Compound; Symmetry; System; Theory; Remark; Result; lab value
InBPBi; Pmm2; -; PBE; -; mean atomic volume 23 Å3/atom; -
ordered Zr0.5Ti0.5N; C2; -; PBE; -; calculated band-gap energy 0.0 eV; -
Co3Ag; Pmmm; (001) in-plane biaxial strain of +1.5%; r²SCAN; -; "N(E) within ~0.2 eV of EF 0.846 states/eV per atom; avg. Fermi velocity vF 3.604 10⁵ m/s; spin polarization near the Fermi level -68.12 %; max. atomic spin moment ms 1.964 μB"; -
In3Ga2P4As; R3m; +1.5% strain along [0001], no Poisson relaxation; PBE; -; "energy difference ΔE with respect to the unstrained lattice 2.063 meV/atom; tension-positive uniaxial stress 1.841 GPa"; -
WMoTe4; P-6m2; -; LDA; -; calculated band-gap energy 0.7 eV; -
Cu3PS2Se2; C2; under +6.75% shear between [100] and [010]; PBEsol; -; "energy difference ΔE with respect to the unstrained lattice 11.94 meV/atom; shear stress component 3.061 GPa"; -
GaAlNP; P3m1; -; PET-OMat-S (machine-learned potential); -; bulk elastic modulus 99 GPa; -
copper silver sulfide (AgCuS); Cmcm; -; PBEsol; doubtful: the gap is so narrow that the bands may be crossed or inverted; calculated lowest direct bandgap 0.295 eV; AgCuS (room-temperature orthorhombic (beta), Cmc21): band gap = 0.9 eV (optical diffuse reflectance)
VZrS2Se2; P3m1; lattice parameters set to HfZrS2Se2 values; PBE; -; "N(E) within ~0.2 eV of EF 0.545 states/eV per atom; spin polarization near the Fermi level 82.96 %; max. atomic spin moment ms 1.649 μB"; -
zinc-blende Si0.5Ge0.5; -; (110) in-plane biaxial strain of +3.6%; PBE; doubtful: the gap is so narrow that the bands may be crossed or inverted; calculated lowest direct bandgap 0.377 eV; -
LiCuS; F-43m; at 12 GPa; PBEsol; -; "lowest optical phonon frequency at Γ (imaginary shown as negative) 234.6 1/cm; average high-frequency dielectric constant 7.386"; -
SrBiSbO6; P312; at 20 GPa; r²SCAN; -; directional harmonic mean hole mass ⟨1/mh*⟩⁻¹ 2.789 mₑ; -
WTiO4; Cmmm; -; PET-OMat-S (machine-learned potential); doubtful: it relaxed to a cell whose proportions differ from the given one's by over 8%; mean atomic volume 12 Å3/atom; -
InGaP2; R-3m; -; r²SCAN+SOC; -; "N(E) within ~0.2 eV of EF 0.501 states/eV per atom; avg. Fermi velocity vF 6.887 10⁵ m/s"; -
Ag3AsSe3; R3c; -; PBE0; -; calculated band-gap energy 1.9 eV; -
vanadium monocarbide (VC); Fm-3m; lattice parameters set to NbC values; optB86b-vdW; without LO-TO splitting; top zone-centre optical mode 294 1/cm; -
SrBaPb2S6; I-42m; -; SevenNet-l3i5 (machine-learned potential); without LO-TO splitting; top zone-centre optical mode 508 1/cm; -
MnFe; P4/mmm; -; PBE; doubtful: the run may have ended in a false, metastable or unconverged electronic or spin state; mean atomic volume 10 Å3/atom; -
ScGaTa2O8; Imm2; 10 GPa; PBE; -; "maximum first-shell Ta–neighbour separation r_max 2.059 Å; dilatation ΔV/V -4.493 %"; -
LuNi5; P6/mmm; +2.4% biaxial strain in the (11-20) plane, other dimensions held; PBEsol; -; "average nearest-neighbor distance 2.467 Å; shortest bond length from Ni to its first coordination sphere 2.380 Å; maximum first-shell Ni–neighbour separation r_max 2.446 Å"; -
Fe2SbPSe6; -; sheet, lattice parameters set to Mn2SbPSe6 values; PBE; -; magnetic moment 0.2 μB per atom; -
GeSi5N8; I-4; +3% biaxial strain in the (110) plane; PBE; -; calculated lowest direct bandgap 3.072 eV; -
CaZn3O4; R3m; -; r²SCAN; -; directional harmonic mean hole mass ⟨1/mh*⟩⁻¹ 1.084 mₑ; -
NiRu; P4/mmm; -; r²SCAN; -; "single-crystal elastic constant C13 221.8 GPa; single-crystal elastic constant C33 354.3 GPa; single-crystal elastic constant C44 189.8 GPa; Poisson's ratio νH in the Hill approximation 0.305; longitudinal sound velocity vl (polycrystalline) 6.334 km/s; transverse acoustic velocity vT in polycrystalline form 3.354 km/s"; -
Ga4TeSeS2; P3m1; (0001) in-plane biaxial strain of +0.8%; HSE06@PBE; -; calculated band-gap energy 0.9 eV; -
Ge3Pb2C3; P3m1; -; PBE; -; calculated band-gap energy 0.0 eV; -
ruthenium diselenide (RuSe2); Pnnm; lattice parameters set to FeSe2 values; HSEsol; -; calculated lowest direct bandgap 2.223 eV; -
In2Mn2Ga2O9; Pbam; -; r²SCAN; -; max. atomic spin moment ms 2.900 μB; -
ScFe2; Fd-3m; -; WC; -; "N(E) within ~0.2 eV of EF 0.724 states/eV per atom; spin polarization near the Fermi level 16.04 %; max. atomic spin moment ms 1.547 μB"; -
Sr2Pt2Cd; Immm; under +2.25% shear between [100] and [010]; PBEsol; -; "N(E) within ~0.2 eV of EF 0.442 states/eV per atom; energy difference ΔE with respect to the unstrained lattice 1.335 meV/atom; shear stress component 0.815 GPa"; -
hexagonal barium vanadium trisulfide; P63/mmc; -; PBE; -; "N(E) within ~0.2 eV of EF 0.672 states/eV per atom; spin polarization near the Fermi level 80.95 %; max. atomic spin moment ms 0.774 μB"; -
MgHgF4; Cmmm; -1.6% biaxial strain in the (100) plane; PBE; -; mean atomic volume 14 Å3/atom; -